Calculated properties

As measured, unstrained SnO2 (P42/mnm) has a volume of 11.97 Å³/atom (diffraction). At the PBEsol+D3 level, cassiterite (stannic oxide) ((110) plane strained biaxially by +2.4%) shows a mean atomic volume of 12.5 Å³ per atom.